Simulation summary

| crystal | symmetry | system | method | V/N [Å3/atom] | experiment |
|---|---|---|---|---|---|
| hexagonal ZrTi5 | #187 | under an applied pressure of 20 GPa | DFT (PBEsol) | 15.4 | - |
| cubic KSrHfBiO6 | #216 | - | PET-OMat-S+D3(BJ) (machine-learned potential) | 14.4 | - |
| AgInO | P4/mmm | at 2.5 GPa | DFT (PBEsol) | 16.4 | - |
| rutile TiO2 | - | -1.5% biaxial strain parallel to (001) | DFT (PBE) | 10.4 | unstrained TiO2 (P42/mnm): volume = 10.41 Å³/atom (diffraction) |
| double perovskite Ba2LuNbO6 | - | - | MACE-MPA-0 (machine-learned potential) | 15.1 | - |
| orthorhombic NbHf3O8 | #21 | - | PET-MAD-S 1.6 (machine-learned potential) | 13.9 | - |
| Ge5C3 | P-43m | - | DFT (PBEsol) | 14.4 | - |
| orthorhombic Cs2Au2Br3Cl3 | #42 | -3.6% biaxial strain parallel to (100) | DFT (PBE) | 33.5 | - |